First-principles data

| Compound | Space group | System | Theory | Remark | Result | experiment |
|---|---|---|---|---|---|---|
| YV2Al4 | I4/mmm | on the lattice of YNb2Al4 | r2SCAN | - | density of states within about 0.2 eV of the Fermi energy 0.575 states/eV per atom | - |
| open-framework Si (Si24) | Cmcm, orthorhombic | (010) in-plane biaxial strain of +1% | HSE06 | - | computed minimum direct energy gap 1.088 eV; strain-induced change in total energy 2.442 meV/atom; ⟨σ∥⟩ (tension positive) 1.786 GPa | unstrained Si (Cmcm): smallest direct gap = 1.39 eV (powder, optical absorption edge) |
| InAl2P3 | I-4m2 | - | r2SCAN | - | computed minimum direct energy gap 2.123 eV | - |
| titanium molybdenum silicide (Ti3MoSi2) | Cmmm, orthorhombic | - | HSE06 | - | average volume per atom 14.8 Å3/atom | - |
| lead molybdenum oxide (Pb3MoO6) | R-3, rhombohedral | - | PBEsol | - | mh* (harmonic average over directions) 0.527 m_0; G_VRH 16.61 GPa; modulus of elasticity (Hill average) 46.91 GPa; elastic constant C11 114.4 GPa; elastic constant C12 74.70 GPa | - |
| vanadium copper selenide (VCuSe2) | P63mc, hexagonal | - | HISS | doubtful: the run may have ended in a false, metastable or unconverged electronic or spin state | average volume per atom 17.6 Å3/atom | - |
| ordered Mg0.5Hg0.5S | R3m, rhombohedral | - | PET-OMAD-S (machine-learned potential) | - | elastic-constant Debye temperature TD 203.4 K | - |
| intermetallic Ta5Mo | P4/mmm, tetragonal | - | PET-MAD-S 1.6 (machine-learned potential) | - | lowest optical phonon frequency at Γ (imaginary shown as negative) 68.80 cm^-1 | - |
| ordered LaIn0.5Ga0.5O3 | R-3, rhombohedral | - | r2SCAN | - | computed electronic band gap 4.06 eV | - |
| Pb3MgSe2Te2 | R3m | - | GFN1-xTB (tight binding) | - | average volume per atom 26.2 Å3/atom | - |
| TiAu4 | I4/m | -1.5% uniaxial strain along [100] | PBEsol | - | average volume per atom 16.5 Å3/atom | - |
| intermetallic YRuGa | P-6m2, hexagonal | - | PBEsol | - | density of states within about 0.2 eV of the Fermi energy 0.677 states/eV per atom; average electron speed at the Fermi level 4.756 10⁵ m/s; G_VRH 34.61 GPa; modulus of elasticity (Hill average) 94.33 GPa; elastic constant C11 203.3 GPa; elastic constant C12 147.5 GPa | - |
| WTiSiGe3 | Cm, monoclinic | - | r2SCAN | - | density of states within about 0.2 eV of the Fermi energy 0.310 states/eV per atom; unscreened plasma energy averaged over polarisation directions 4.868 eV; product of resistivity and electron mean free path, averaged over directions 14.99 10⁻¹⁶ Ω m² | - |
| intermetallic Ti3Mn2Fe | P4/mmm, tetragonal | (001) in-plane biaxial strain of +3% | LDA (VWN) | - | density of states within about 0.2 eV of the Fermi energy 0.955 states/eV per atom; degree of spin polarisation around EF -14.48 %; largest atomic spin magnetic moment 0.507 Bohr magnetons | - |
| TiGeO4 | Cmmm | +0.75% uniaxial strain along [001] | DSH | - | computed minimum direct energy gap 3.703 eV | - |
| Ag2HOCl | P4mm | - | optB88-vdW | - | density of states within about 0.2 eV of the Fermi energy 0.066 states/eV per atom | - |